Computed values

formula & symmetry & system & expt. & theory & remark & result \\
\hline
silver iridium sulfide (AgIrS$_2$) & P$\bar{3}$m1, #164 & - & - & rev-vdW-DF2 & - & calculated band-gap energy 0.4 eV \\
D022 VNi$_3$ & - & - & - & r²SCAN & without LO-TO splitting & ω$_{max}$(Γ) 279 cm^-1 \\
ordered Ga$_{0.8}$Al$_{0.2}$P$_{0.8}$Sb$_{0.2}$ & Imm2, #44 & -1% biaxial strain in the (001) plane & - & r²SCAN & - & strain energy 1.868 meV per atom; average of the two in-plane principal stresses (tension taken as positive) -1.388 GPa \\
beryllium peroxide (BeO$_2$) & Pa$\bar{3}$, #205 & - & - & r2SCAN+D3(BJ)-ATM & without LO-TO splitting & ω$_{max}$(Γ) 963 cm^-1 \\
magnesium nickel silicide (MgNiSi) & P4/nmm, #129 & - & - & GGA-PBEsol & - & calculated band-gap energy 0.0 eV \\
PbGe3Si6 & Imm2 & - & - & LDA & without LO-TO splitting & ω$_{max}$(Γ) 481 cm^-1 \\
ordered CoPSe$_{0.5}$S$_{0.5}$ & P2$_1$, #4 & - & - & GGA-PBEsol & - & low-frequency dielectric constant 29 \\
InAl2GaP2Sb2 & Pm & on the lattice of InAl2GaAs2Sb2 & - & r²SCAN & - & lowest q = 0 optical phonon frequency ν$_{opt}$ (minus sign if imaginary) 57.47 cm^-1 \\
Al$_2$NP & R3m, #160 & -1.2% biaxial strain in the (0001) plane & - & HSE06+D3(BJ) & - & atomic volume 14 A^3/atom \\
GaPO4 & I-4 & - & GaPO4 (P3121): band gap = 7.1 eV & GGA-PBEsol & - & calculated lowest direct bandgap 5.053 eV \\
lanthanum gold oxide (LaAuO$_2$) & R$\bar{3}$m, #166 & +1.5% biaxial strain in the (0001) plane & - & r²SCAN & without LO-TO splitting & ω$_{max}$(Γ) 635 cm^-1 \\
barium scandium arsenide (BaScAs) & P4/nmm, #129 & - & - & GGA-PBEsol & - & atomic volume 32 A^3/atom \\